Simulation summary

Formula & Space group & Case & Functional & Remark & Result & experiment \\
\hline
Ge$_{3}$S$_{4}$Te$_{2}$ & P-3m1, no. 164 & - & r2SCAN+rVV10 & - & density of states within about 0.2 eV of the Fermi level 0.502 states/eV per atom & - \\
Hf3Si5 & P-62m & - & MS0 & - & density of states within about 0.2 eV of the Fermi level 0.449 states/eV per atom & - \\
Ta$_{2}$Nb$_{3}$C$_{2}$N$_{3}$ & P-6m2, no. 187 & - & HSE06 & - & density of states within about 0.2 eV of the Fermi level 0.320 states/eV per atom & - \\
YCuAl & C2/m, no. 12 & at the lattice parameters of YCuZn & r2SCAN & - & density of states within about 0.2 eV of the Fermi level 0.581 states/eV per atom; Drude plasma energy (mean over directions) 4.154 eV; resistivity times mean free path, ρλ (mean over directions) 13.40 10⁻¹⁶ Ω m² & - \\
Cu3Au-type HfPt$_{3}$ & - & -1.5% isotropic strain within the (001) plane & PBEsol & - & density of states within about 0.2 eV of the Fermi level 0.068 states/eV per atom; energy relative to the unstrained cell 9.409 meV/atom; mean in-plane stress, positive in tension -6.510 GPa & - \\
AlB4P5 & R3m & - & AM05 & - & density of states within about 0.2 eV of the Fermi level 0.090 states/eV per atom & - \\
TiTaN$_{2}$ & Pmmn, no. 59 & - & r2SCAN+rVV10 & - & density of states within about 0.2 eV of the Fermi level 0.376 states/eV per atom & - \\
ScNi$_{5}$ & Cmmm, no. 65 & - & PBEsol & - & density of states within about 0.2 eV of the Fermi level 1.200 states/eV per atom; spin polarisation near the Fermi level -43.87 %; shear modulus (Hill average) 77.79 GPa; Young's modulus (Hill average) 204.3 GPa; largest spin moment on one atom 0.242 μB; Poisson's ratio (Hill average) 0.313 & - \\
Ca$_{2}$Co$_{3}$Au & R-3m, no. 166 & - & r2SCAN+rVV10 & - & density of states within about 0.2 eV of the Fermi level 0.602 states/eV per atom; spin polarisation near the Fermi level -59.77 %; largest spin moment on one atom 1.683 μB & - \\
Ti3Pt & Pm-3n & - & r2SCAN+SOC & - & density of states within about 0.2 eV of the Fermi level 1.178 states/eV per atom & - \\
Zr$_{2}$NbPd & P4/mmm, no. 123 & - & HSE06 & - & density of states within about 0.2 eV of the Fermi level 0.650 states/eV per atom; mean Fermi velocity 4.727 10⁵ m/s & - \\
fct CoPt & - & under uniaxial strain of -2% in the [001] direction & PBEsol & - & density of states within about 0.2 eV of the Fermi level 1.138 states/eV per atom; mean Fermi velocity 3.858 10⁵ m/s; spin polarisation near the Fermi level -61.55 %; largest spin moment on one atom 1.860 μB; energy relative to the unstrained cell 4.026 meV/atom; uniaxial stress, positive in tension -4.626 GPa & CoPt (P4/mmm): ordered moment = 1.7 μB (for Co, on a powder) \\
WGe$_{2}$ & I4/mmm, no. 139 & under uniaxial strain of -0.75% in the [100] direction & optB88-vdW & - & density of states within about 0.2 eV of the Fermi level 0.317 states/eV per atom; mean Fermi velocity 4.527 10⁵ m/s; energy relative to the unstrained cell 0.707 meV/atom; uniaxial stress, positive in tension -1.946 GPa & - \\
MnP-type WP & Pnma, no. 62 & - & LDA & - & density of states within about 0.2 eV of the Fermi level 0.398 states/eV per atom & - \\
Sr2Zn3Al5 & P-4m2 & - & GAM & doubtful & density of states within about 0.2 eV of the Fermi level 0.433 states/eV per atom & - \\
RuPt$_{4}$ & I4/m, no. 87 & - & BLYP & - & density of states within about 0.2 eV of the Fermi level 1.385 states/eV per atom & - \\